crystal	space group	theory	result	experiment
B11 TiAu	-	r2SCAN+D3	mean atomic volume 16.5 Å^3/atom	TiAu (Pm-3m): volume 17.23 Å³/atom (diffraction)
B6O	R-3m	AM05	mean atomic volume 7.3 Å^3/atom	volume 7.34 Å³/atom (diffraction)
Nd3Ga3Ge2O10S3	#190	HSE06+D3	mean atomic volume 14.9 Å^3/atom	-
CdCl2-type NiI2	-	DFT (LDA)	spin contribution to the Ni magnetic moment 0.91 μB	ordered moment 1.6 μB (for Ni, at 4.2 K)